Ag2HgGeS4 [Pc] / DFT-HSE06 / calculated minimum vertical gap between the valence and conduction bands: 1.53 eV
GdZnSi3 [I4mm], (100) facet / r²SCAN+rVV10 / WF: 4.2 eV
Ba3MgNb2O9 [P-3m1] / DFT-r2SCAN / V/N: 14 Å³ per atom [experimental value: volume = 13.64 Å³/atom (diffraction)]
Sc2(SeO3)2(SeO4) [P21/c] / r²SCAN+rVV10 / enthalpy of formation: -1.9 eV atom⁻¹
TaV2N3 [C2/m] / DFT-r2SCAN / calculated density: 9.13 g cm⁻³ / decomposition energy ΔEd (compound minus competing phases): 93 meV per atom
Sr2LaFe2O7 [Cmme] / DFT-r2SCAN / calculated band-gap energy: 0.0 eV
Ag2InAlSe4 [I-4] / r²SCAN+rVV10 / enthalpy of formation: -0.6 eV atom⁻¹
CaCd2Sb2 [P-3m1], temperature: 300 / Boltzmann equation in r²SCAN / average lattice thermal conductivity at 300 K from the Boltzmann transport equation with r2SCAN: 1.94 W/m-K / κ_lat along the lowest-conductivity axis (T = 300 K, BTE, r²SCAN): 1.55 W/m-K / ratio of κL in the most conductive direction to that in the least conductive at 300 K (Boltzmann transport, r²SCAN): 1.38 / mean phonon Γ/ω (r2SCAN, 300 K): 4.0 % / wave-like tunneling fraction of the lattice thermal conductivity at 300 K from the Boltzmann transport equation with r2SCAN: 7.07 % [experimental value: thermal conductivity = 1.06 W/(m K) (295 K, less the electrons' part, measured total less a negligible Wiedemann-Franz part)]
AgSn2Sb3 [P-3m1] / DFT-r2SCAN / enthalpy of formation: 0.1 eV atom⁻¹
ZnBe2Te3 [Cc], temperature: 300, mass of: Zn, mass: 24.3 / Boltzmann equation in r²SCAN+rVV10, with Zn's mass set to 24.3 / relative coherence contribution to the lattice thermal conductivity at 300 K (BTE, r2SCAN, one element's mass changed): 0.41 % / relative weight of four-phonon processes in the scattering of heat-conducting phonons at 300 K after changing the mass of one atomic species (r2SCAN Boltzmann transport): 15.1 % / mean free path above which phonons carry half of the heat at 300 K (Boltzmann transport equation, r²SCAN, altered mass for one element): 152.5 nm / κL along a at 300 K (BTE, r2SCAN, one element's mass modified): 35.16 W/m-K / b-direction κph at 300 K from the Peierls–Boltzmann equation at the r²SCAN level, with one element assigned a different atomic mass: 30.75 W/m-K / κL along c at 300 K (r2SCAN BTE, mass of one atomic species changed): 34.16 W/m-K
barium monoferrite (BaFe2S4) / DFT-HSE06 / calculated band-gap energy: 2.4 eV
SrNdAlO4 [I4mm], (110) facet / r²SCAN+rVV10 (remark: 4f levels left out) / VBM depth below vacuum: 5.8 eV
La2Fe2Ni15 [R-3m] / DFT-r2SCAN / net magnetization: 0.7 μB/atom
Cu2In2Se3S [C2], (001) facet / r²SCAN+rVV10 / surface energy per unit area: 0.6 J/m^2
CIPS (copper indium phosphorus sulfide) / r²SCAN+rVV10 / enthalpy of formation: -0.5 eV atom⁻¹
Ga4SnSb2Te [I-42m] / r²SCAN+rVV10 / V/N: 29 Å³ per atom
CoNb2O6 (cobalt(II) niobate) [Pbcn] / r²SCAN+U / calculated density: 5.52 g cm⁻³ / decomposition energy ΔEd (compound minus competing phases): -46 meV per atom [experimental value: density = 5.56 g/cm³]
Ca2Ni2Cu [Cmce], (010) facet, no spin / r²SCAN+rVV10 / surface energy per unit area: 1.0 J/m^2
AgMg2GaS4 [I-42m] / derived from AMSET without the carriers' screening of phonons (r²SCAN's bands fitted to HSE06's, with spin-orbit coupling), and from the phonons' Boltzmann equation (r²SCAN+rVV10) / peak p-type ZT at 600 K with the lattice thermal conductivity scaled from 300 K: 0.198
Ca2PI [R-3m] / PBEsol, with HSE06's band energies / magnitude of the thermoelectric power α for electron doping of 10¹⁸ cm⁻³ within that model: 470 μV/K / m*_DOS (electrons, HSE06 bands): 1.10 m₀
Sr3WO6 [Fm-3m] / DFT-r2SCAN / enthalpy of formation: -2.8 eV atom⁻¹
Cu2ZnSiTe4 [I-4] / DD-RSH-CAM with spin-orbit coupling / calculated excess of the smallest direct bandgap over the fundamental bandgap at the DD-RSH-CAM level: 0.22 eV
C49 zirconium disilicide / r²SCAN, with independent particles / 193 nm k value of the film: 2.95 / refractive index n of the film at 193 nm: 1.70 / absorber thickness for OD = 3 at λ = 193 nm: 36 nm
CaGaO(BO3) [Ccc2] / DFT-r2SCAN / K0: 88 GPa
InGa7O12 [P-1] / r²SCANh / electronic dielectric constant: 3.64 / frequency of the softest optical mode at the Brillouin-zone center: 92 cm-1 / frequency of the highest optical mode at the Γ point (LO–TO splitting included): 802 cm-1
Cd2ZnTe3 [Cc] / derived from AMSET without the carriers' screening of phonons (r²SCAN's bands fitted to HSE06's, with spin-orbit coupling), and from the phonons' Boltzmann equation (r²SCAN+rVV10) / peak p-type ZT at 900 K with the lattice thermal conductivity scaled from 300 K: 0.813
Mg2PbGeP4 [I-4] / DFT-r2SCAN / enthalpy of formation: -0.3 eV atom⁻¹
Au2SiO3 [Cmcm] / DFT-r2SCAN / K0: 54 GPa
Li5Ti2V3O10 [P-1] / Boltzmann equation in r²SCAN+U (remark: without scattering by spins) / lattice thermal conductivity anisotropy κ_max/κ_min at 300 K (r2SCAN+U, BTE): 1.40 / r2SCAN+U BTE phonon thermal conductivity κph in the direction of poorest heat conduction at 300 K: 4.70 W/m-K / Tr(κph)/3 at 300 K from the phonon Boltzmann equation at the r2SCAN+U level: 5.78 W/m-K
D011 nickel trialuminide / DFT-r2SCAN / modulus of rigidity (G): 74 GPa / Young's modulus (Y): 185 GPa [experimental value: Young's modulus = 143 GPa]
Ba7In3O2 [Cmmm], (110) facet / DFT-r2SCAN / surface energy per unit area: 0.5 J/m^2
MoTeSe [P-3m1] / DFT-HSE06 / calculated minimum vertical gap between the valence and conduction bands: 1.63 eV